Simulation summary

Compound & Space group & Case & Method & Remark & Result & expt. \\
\hline
TiTaAl$_6$ & #65 & -3% biaxial strain in the (010) plane & r2SCAN meta-GGA & - & density of states within about 0.2 eV of the Fermi energy 0.237 states/eV per atom; energy relative to the unstrained structure 30.87 meV/atom; mean in-plane stress σ$_∥$ (positive = tensile) -11.14 GPa & - \\
ordered Mg$_{0.2}$Zn$_{0.8}$Se$_{0.4}$Te$_{0.6}$ & #119 & on the lattice of MgCd4Se2Te3 & DFT-LDA & - & calculated smallest valence-to-conduction band gap at the same k-point 0.496 eV & - \\
titanium disulfide & #137 & at 4 GPa & DFT (PBEsol) & - & V/N 16.9 Å3/atom & TiS2 (C2/m) at ambient pressure: volume 39.12 Å³/atom (diffraction) \\
ordered Cd$_{0.25}$Zn$_{0.75}$Se$_{0.25}$Te$_{0.75}$ & #156 & at 1.5 GPa & Stillinger-Weber (force field) & - & V/N 27.4 Å3/atom & - \\
MnNi$_2$Zn & #47 & - & optB88-vdW & doubtful: it relaxed to a cell whose proportions differ from the given one's by over 8% & V/N 11.9 Å3/atom & - \\
VNiP & #216 & - & SevenNet-l3i5 (machine-learned potential) & - & V/N 13.1 Å3/atom & - \\
CdNbSb2 & P3m1 & - & DFT (PBE) & - & V/N 28.2 Å3/atom & - \\
KLaNBr & R3m & - & AM05 & - & K$_0$ 43 GPa & - \\